{"formula": "zircon-type yttrium orthovanadate", "experimental value": "thermal conductivity 9.5 W/(m K) (single crystal, along c, undoped, approximate literature average), thermal conductivity 8.9 W/(m K) (in the basal plane, 295 K, quasi-one-dimensional flash method)", "xc": "PET-MAD-S 1.6 (machine-learned potential)", "mean phonon thermal conductivity κph at a temperature of 300 K [W/(m·K)]": 9.105, "lattice thermal conductivity κ⊥ (normal to c) at room temperature [W/(m·K)]": 7.381, "lattice thermal conductivity parallel to c (300 K) [W/(m·K)]": 12.55, "mean phonon thermal conductivity κph at room temperature, excluding phonon-isotope scattering [W/(m·K)]": 9.119}
{"formula": "MgP₂O₆ (magnesium metaphosphate)", "sg": "C2/m, #12", "experimental value": "MgP2O6 (amorphous): density 2.43 g/cm³ (melt-quenched glass)", "xc": "r2SCAN meta-GGA", "crystal density [g/cm3]": 2.945, "mean nearest-neighbour distance [Å]": 1.576, "a [Å]": 9.952, "b lattice parameter [Å]": 3.552, "c-axis lattice parameter [Å]": 5.906, "angle between the a and c axes of the conventional cell [degrees]": 100.0}
{"formula": "Ag₂TlBiCl₆", "sg": "R3, #146", "case": "+1% (0001) biaxial strain", "xc": "vdW-DF3-opt1", "computed minimum direct energy gap [eV]": 2.470}
{"formula": "V2H", "sg": "I41/amd", "xc": "DFT-LDA", "formation energy [eV/atom]": -0.24}
{"formula": "YbNi₂Si₂", "sg": "I4/mmm, #139", "xc": "r2SCAN meta-GGA", "volume [Å3/atom]": 14.7}
{"formula": "B5P3AsSb", "sg": "R3m", "xc": "HSE06 hybrid DFT", "computed band gap [eV]": 0.79}
{"formula": "ordered In₀.₂₅Ga₀.₂₅Al₀.₅Sb", "sg": "P4̄m2, #115", "xc": "r2SCAN meta-GGA", "incompressibility [GPa]": 50}
{"formula": "Cs₂SeF₄Cl₂", "sg": "I4/m, #87", "xc": "DFT (PBEsol)", "formation energy [eV/atom]": -1.96}
{"formula": "CsPSSe₂", "sg": "Immm, #71", "xc": "HSE06 hybrid DFT", "frequency of the lowest Γ-point optical mode (negative values denote imaginary frequencies) [1/cm]": 28.96}
{"formula": "Cs₂SrCdCl₆", "sg": "Fm3̄m, #225", "case": "+1.6% (110) biaxial strain", "xc": "r²SCAN+D4", "remark": "without LO-TO splitting", "maximum zone-center phonon frequency (no LO-TO splitting) [1/cm]": 281}
{"formula": "LiZrPtGa", "sg": "F-43m", "case": "+4.5% biaxial strain in the (001) plane, other dimensions held", "xc": "r2SCAN meta-GGA", "mean nearest-neighbour distance [Å]": 2.814, "minimum first-shell distance around Zr [Å]": 2.814, "first-shell Zr bond distance (max.) [Å]": 2.814}
{"formula": "PbCd₄SeTe₄", "sg": "I4/mmm, #139", "xc": "SCAN", "remark": "doubtful: it includes the strain energy of another functional's geometry", "formation energy [eV/atom]": -0.37}
{"formula": "Na₂TlNbO₄", "sg": "I4̄2m, #121", "case": "-3% (001) biaxial strain", "xc": "r2SCAN meta-GGA", "a [Å]": 5.709, "c-axis lattice parameter [Å]": 8.132, "crystal density [g/cm3]": 5.104, "mean nearest-neighbour distance [Å]": 2.074, "minimum first-shell distance around Na [Å]": 2.293, "first-shell Na bond distance (max.) [Å]": 2.293}
{"formula": "Ti₃Rh₂Pt", "sg": "P4/mmm, #123", "xc": "SCAN", "remark": "doubtful: it includes the strain energy of another functional's geometry", "formation energy [eV/atom]": -0.97}
{"formula": "Cd₃AsClI₂", "sg": "Pm, #6", "xc": "HSE12s", "volume [Å3/atom]": 36.1}
{"formula": "SrPdCuGe₂", "sg": "I4̄m2, #119", "case": "at a pressure of 8 GPa", "xc": "DFT-LDA", "DOS within ~0.2 eV of EF [states/eV per atom]": 0.455}